{"formula": "GaAl3As2Sb2", "sg": "P-4m2", "case": "neutral antimony on the gallium site, cell size N_atoms = 32", "xc": "HSE12", "calculated widest gap near the Fermi level [eV]": 0.509}
{"formula": "wurtzite cadmium telluride", "case": "silicon on the cadmium site, 1 out of 18", "experimental value": "CdTe (P63mc): band gap 1.47 eV (film, UV-Vis absorption)", "xc": "hybrid DFT (HSE06)", "calculated widest gap near the Fermi level [eV]": 1.012, "calculated gap between filled and empty levels [eV]": 1.012}
{"formula": "Bi2Se3O10", "sg": "C2/c", "case": "Cd substituting for Bi, 1 in 4", "xc": "hybrid DFT (HSE06)", "calculated widest gap near the Fermi level [eV]": 3.395, "calculated gap between filled and empty levels [eV]": 1.499, "net spin moment of the cell [μB]": 1, "largest spin moment on one atom [μB]": 0.250}
{"formula": "MgFeAlO4", "sg": "Imma", "case": "neutral iron on the magnesium site, cell size N_atoms = 28", "xc": "TASK", "remark": "doubtful: the moment doesn't fit the electron count, so bands are partly filled on this k-mesh", "calculated widest gap near the Fermi level [eV]": 1.675, "calculated gap between filled and empty levels [eV]": 0.000}
{"formula": "BaMnP2Se8", "sg": "P-3", "xc": "Hartree-Fock", "remark": "doubtful", "calculated widest gap near the Fermi level [eV]": 4.040, "calculated gap between filled and empty levels [eV]": 4.040}
{"formula": "osmium tetrachloride", "sg": "Cmmm", "case": "neutral missing chlorine atom (2-fold site), cell size N_atoms = 30", "xc": "r²SCAN-L", "calculated widest gap near the Fermi level [eV]": 0.525, "calculated gap between filled and empty levels [eV]": 0.525}
{"formula": "CsAgO", "sg": "I4/mmm", "xc": "DFT (r2SCAN)", "calculated widest gap near the Fermi level [eV]": 1.853, "calculated gap between filled and empty levels [eV]": 1.853}
{"formula": "ordered Mg0.5Cd0.5O", "sg": "I-42d", "case": "neutral missing magnesium atom, cell size N_atoms = 32", "xc": "DD-r²SCANH", "calculated widest gap near the Fermi level [eV]": 2.047, "calculated gap between filled and empty levels [eV]": 2.047, "net spin moment of the cell [μB]": 2, "largest spin moment on one atom [μB]": 0.505}
{"formula": "sodium tetraselenide", "sg": "I-42d", "case": "tellurium on the selenium site (4-fold site), 1 out of 32", "xc": "DD-RSH-CAM", "calculated widest gap near the Fermi level [eV]": 2.447, "calculated gap between filled and empty levels [eV]": 2.447}
{"formula": "In7Te10", "sg": "R32", "xc": "AK13", "calculated widest gap near the Fermi level [eV]": 1.798, "calculated gap between filled and empty levels [eV]": 1.798}
{"formula": "rhombohedral perovskite potassium niobate", "xc": "hybrid DFT (HSE06)", "calculated widest gap near the Fermi level [eV]": 3.683, "calculated gap between filled and empty levels [eV]": 3.683}
{"formula": "Na2LiRhH6", "sg": "Fm-3m", "case": "neutral Na vacancy, 40-atom cell", "xc": "hybrid DFT (HSE06)", "calculated widest gap near the Fermi level [eV]": 3.272, "calculated gap between filled and empty levels [eV]": 0.000, "net spin moment of the cell [μB]": 1, "largest spin moment on one atom [μB]": 0.033}
{"formula": "AuInTe2", "case": "2D form", "xc": "HSE12", "calculated widest gap near the Fermi level [eV]": 2.786, "calculated gap between filled and empty levels [eV]": 2.786}
{"formula": "Cd2SnSiO6", "sg": "R3", "xc": "hybrid DFT (HSE06)", "calculated widest gap near the Fermi level [eV]": 3.356, "calculated gap between filled and empty levels [eV]": 3.356}
{"formula": "BaScAgS2Se", "sg": "Cmcm", "case": "cobalt on the silver site, 1 out of 6", "xc": "vdW-DF2", "remark": "doubtful", "calculated widest gap near the Fermi level [eV]": 0.233}
{"formula": "KTl4Br5", "sg": "Immm", "case": "selenium on the bromine site (site 1 of 3), 1 out of 15", "xc": "DFT-PBEsol", "remark": "doubtful: it relaxed to a cell whose proportions differ from the given one's by over 8%", "calculated widest gap near the Fermi level [eV]": 1.847, "calculated gap between filled and empty levels [eV]": 0.000}
{"formula": "Al2BP2As", "sg": "P3m1", "case": "silicon on the arsenic site (next to 4 Al), 1 out of 8", "xc": "hybrid DFT (HSE06)", "calculated widest gap near the Fermi level [eV]": 0.607, "calculated gap between filled and empty levels [eV]": 0.000}
{"formula": "rutile magnesium fluoride", "case": "oxygen on the fluorine site, 12.5% O substitution", "experimental value": "undoped MgF2 (P42/mnm): optical gap 11.8 eV (single crystal, approximate one-photon absorption edge)", "xc": "GW (G0W0 from r²SCAN)", "calculated widest gap near the Fermi level [eV]": 6.458, "calculated gap between filled and empty levels [eV]": 6.458}
{"formula": "Sn3Br2I4", "sg": "P-3m1", "xc": "TM", "calculated widest gap near the Fermi level [eV]": 1.710, "calculated gap between filled and empty levels [eV]": 1.710}
{"formula": "gallium niobate", "sg": "I41md", "xc": "GW (G0W0 from r²SCAN)", "calculated widest gap near the Fermi level [eV]": 3.433, "calculated gap between filled and empty levels [eV]": 3.433}
{"formula": "ordered AuBr0.5I0.5", "sg": "Cmme", "xc": "r²SCAN+D3(BJ)", "calculated widest gap near the Fermi level [eV]": 1.706, "calculated gap between filled and empty levels [eV]": 1.706}
{"formula": "MgHgZn2Te4", "sg": "R3m", "case": "Al substituting for Zn (site 2 of 2), 1 in 8", "xc": "hybrid DFT (HSE06)", "remark": "doubtful", "calculated widest gap near the Fermi level [eV]": 1.114}
{"formula": "Cs3H2Br", "sg": "P-3m1", "case": "rubidium on the cesium site (next to 6 H), 1 out of 12", "xc": "DFT (r2SCAN)", "calculated widest gap near the Fermi level [eV]": 3.063, "calculated gap between filled and empty levels [eV]": 3.063}
{"formula": "BaCu4Se3", "sg": "Cmcm", "case": "neutral Se vacancy (3-fold site), 32-atom cell", "xc": "HISS", "calculated widest gap near the Fermi level [eV]": 1.379, "calculated gap between filled and empty levels [eV]": 1.379}
{"formula": "zinc-blende AlAs", "sg": "F-43m", "case": "Bi substituting for As, 1 in 27", "experimental value": "undoped AlAs (cubic, F-43m): band gap 2.16 eV (indirect)", "xc": "hybrid DFT (HSE06)", "calculated widest gap near the Fermi level [eV]": 2.007, "calculated gap between filled and empty levels [eV]": 2.007}
{"formula": "Sr2OI2", "sg": "Ibam", "case": "Te substituting for I, 1 in 12", "xc": "hybrid DFT (HSE06)", "calculated widest gap near the Fermi level [eV]": 2.351, "calculated gap between filled and empty levels [eV]": 1.429, "net spin moment of the cell [μB]": 1, "largest spin moment on one atom [μB]": 0.613}
{"formula": "Na2H4AlO4Cl", "sg": "P4/nmm", "case": "nitrogen on the oxygen site, 1 out of 16", "xc": "GW (G0W0 from r²SCAN)", "remark": "doubtful", "calculated widest gap near the Fermi level [eV]": 5.242}
{"formula": "ilmenite-type lithium niobate", "sg": "R-3", "case": "indium on the niobium site, 1 out of 8", "experimental value": "undoped LiNbO3 (ferroelectric, R3c): optical gap 3.78 eV (direct, optical absorption)", "xc": "N12", "calculated widest gap near the Fermi level [eV]": 3.225, "calculated gap between filled and empty levels [eV]": 0.396}
{"formula": "Ti2PtNiSi2", "sg": "R3m", "xc": "hybrid DFT (HSE06)", "calculated widest gap near the Fermi level [eV]": 1.288, "calculated gap between filled and empty levels [eV]": 1.288}
{"formula": "magnesium tetraboride", "sg": "Pnma", "case": "chromium on the magnesium site, 1 out of 8", "xc": "hybrid DFT (HSE06)", "remark": "doubtful: a hybrid seldom loses a moment, so this one has probably kept a false state from its start", "calculated widest gap near the Fermi level [eV]": 0.206, "calculated gap between filled and empty levels [eV]": 0.206, "net spin moment of the cell [μB]": 0.000, "largest spin moment on one atom [μB]": 0.017}
{"formula": "BiSbSeTe2", "case": "bromine on the tellurium site (next to 3 Bi) in a sheet, 25% Br substitution", "xc": "DFT (r2SCAN)", "calculated widest gap near the Fermi level [eV]": 0.519, "calculated gap between filled and empty levels [eV]": 0.000}
{"formula": "CaZrV2O8", "sg": "I-4m2", "case": "titanium on the vanadium site (site 1 of 2), 1 out of 6", "xc": "hybrid DFT (HSE06)", "calculated widest gap near the Fermi level [eV]": 3.703, "calculated gap between filled and empty levels [eV]": 0.000, "net spin moment of the cell [μB]": 1, "largest spin moment on one atom [μB]": 0.178}